{"compound": "ScInAl2N4", "space_group": "R3m", "method": "PET-MAD-S 1.6 (machine-learned potential)", "formation energy from the elements [eV/atom]": -1.17}
{"compound": "face-centered cubic aluminum", "system": "ε_biax = +1% in the (110) plane, all other strains zero", "method": "PET-OMAD-S (machine-learned potential)", "strain energy per atom [meV atom⁻¹]": 1.870, "mean in-plane stress σ_∥ (positive = tensile) [GPa]": 1.802}
{"compound": "layered LiRhO2", "method": "HSE06@PBE", "computed minimum direct energy gap [eV]": 3.257}
{"compound": "B1 scandium nitride", "system": "(001) plane strained biaxially by -3.6%", "method": "CHGNet 0.3.0 (machine-learned potential)", "strain energy per atom [meV atom⁻¹]": 26.83, "mean in-plane stress σ_∥ (positive = tensile) [GPa]": -12.91}
{"compound": "WIr2Ti", "space_group": "P4/mmm", "method": "GGA-PBE", "formation energy from the elements [eV/atom]": -0.52}
{"compound": "CaAlSiH", "space_group": "P3m1", "system": "(0001) plane strained biaxially by -1%", "method": "revPBE+D3(BJ)", "atomic volume [Å^3/atom]": 16.0}
{"compound": "rock-salt HfN", "space_group": "Fm-3m", "method": "GGA-PBE", "DOS within ~0.2 eV of E_F [states/eV per atom]": 0.310, "Fermi velocity averaged over the Fermi surface [10⁵ m/s]": 10.70, "direction-averaged ω_p [eV]": 9.121, "ρ × λ (directional average) [10⁻¹⁶ Ω m²]": 6.631, "measured": "HfN (Fm-3m): plasma energy = 7.3 eV (film, 295 K, Drude-Lorentz fit to published optical spectra)"}
{"compound": "HfWTiC3", "space_group": "P3m1", "method": "r²SCAN", "DOS within ~0.2 eV of E_F [states/eV per atom]": 0.237}